First-principles data

* Ta2Nb6AsP7 (Pm), neutral P vacancy (site 1 of 7), 32-atom cell: HSE06 calculated energy gap between occupied and unoccupied states 0.000 eV
* CaMn3V4O12 (Im-3): r²SCAN D(E) averaged from about 0.4 eV below to about 0.4 eV above E_F 0.342 states/eV per atom, degree of spin polarisation around E_F 99.96 %, largest on-site spin moment 3.739 μB
* Mg7Zn (P-6m2), neutral Zn-on-Mg antisite defect (ZnMg) (site 1 of 3), Zn-rich case, periodic cell with 48 atoms: SevenNet-0 (machine-learned potential) energy of formation -0.05 eV
* HfZrPtSe6 (Cm), Cr incorporated on the Pt sublattice (CrPt), doped with 25% chromium: HSE06 (remark: doubtful: the moment doesn't fit the electron count, so bands are partly filled on this k-mesh) calculated max. energy gap near E_F 0.975 eV, calculated energy gap between occupied and unoccupied states 0.000 eV, total spin magnetic moment of the cell 2.5 μB, largest on-site spin moment 3.077 μB
* Ca2Ni3GaGe4 (P-4m2): r²SCAN D(E) averaged from about 0.4 eV below to about 0.4 eV above E_F 0.428 states/eV per atom
* Mn8Ga3Ge (Amm2): r²SCAN total magnetic moment per atom 2.43 Bohr magnetons per atom
* ThP2S6 (P42/m), neutral P vacancy (VP), supercell of 36 atoms: AM05 total spin magnetic moment of the cell 1 μB, largest on-site spin moment 0.243 μB
* Pt2AgGa2 (P4/mbm), (1 0 0) face, 3.7 Å thick: r²SCAN D(E) averaged from about 0.2 eV below to about 0.2 eV above E_F 0.452 states/eV per atom
* PbGeI4 (C2/m), sheet, 4 layers: HISS+SOC electron affinity (EA) 4.08 eV
* tripotassium nitride (P63/mcm): r²SCAN lattice parameter a 7.747 angstrom, unit-cell edge length c 7.212 angstrom; vs lab value: a = 7.798, c = 7.592 Å (diffraction)
* In3GaAl4Sb3As5 (Pm): LDA (remark: doubtful: it includes the strain energy of another functional's geometry) excess enthalpy over a mechanical mixture of Pm In3GaAl4Sb8 and Pm In3GaAl4As8 18.77 meV atom⁻¹
* Y2ScAlO6 (P21/c): HSE06 lattice parameter a 5.283 angstrom, length of lattice vector b 5.536 angstrom, unit-cell edge length c 9.250 angstrom, volumetric mass density 5.149 g/cc, avg. NN distance r_NN 1.999 angstrom, β (conventional cell) 124.5 °
* Sr2RuPt3Ge4 (P-4m2): PBEsol (remark: doubtful: it relaxed to a cell whose proportions differ from the given one's by over 8%) D(E) averaged from about 0.4 eV below to about 0.4 eV above E_F 0.428 states/eV per atom
* germanium disulphide (Fdd2), C incorporated on the S sublattice (CS) (site 1 of 3), sublattice concentration 1/24: SOGGA11 (remark: doubtful: it includes the strain energy of another functional's geometry) energy of substitution 4.36 eV
* Sc2GeTe (R3m), Sb substituting for Te, 1 in 7: PBEsol energy of substitution 1.00 eV
* Sc8AgGa2 (C2/m): PBEsol D(E) averaged from about 0.4 eV below to about 0.4 eV above E_F 1.265 states/eV per atom